Crystal  Symmetry  Case  Method  Average volume per atom [Å³/atom]  measured
monoclinic AsLaMgO₆Sr  P2₁/m  NSP calculation  r²SCAN  11.5  -
rhombohedral AsBO₃  R3c  -  HSE  15.3  -
triclinic AgF₁₈Nb₃  P1̄  NSP calculation  r²SCAN+rVV10  13.6  -
orthorhombic Al₂Fe₃Si₄  Cmcm  -  r²SCAN  12.2  volume 12.81 Å³/atom (293 K, diffraction)
monoclinic O₇Si₃Sr  P2₁  -  HSE  14.8  -
orthorhombic Si₄TcV  Cmmm  -  r²SCAN  12.6  -
orthorhombic B₃Ba₂KLa₂O₉Te  C222₁  -  r²SCAN+rVV10  16.6  -
monoclinic Ag₇Al₇NiSiTe₁₆  P2  -  HSEsol  29.5  -
orthorhombic O₄UY  Fddd  -  r²SCAN  12.9  -
monoclinic AsCuGeTe  C2/m  -  r²SCAN+rVV10  24.1  -
triclinic Cd₃F₆SSn  P1  -  r²SCAN  16.1  -
tetragonal AlO₄V  I4̄  -  r²SCAN+U  20.2  -
monoclinic As₃Bi₄Se  Pm  -  r²SCAN+rVV10  27.7  -
cubic BaLa₂O₄  Fd3̄m  -  HSE  20.5  -
Cu3Cd2Ge  P4132  -  r²SCAN  15.1  -
cubic Ba₄NpO₁₂Sc₃  Im3̄m  NSP calculation  r²SCAN  14.7  -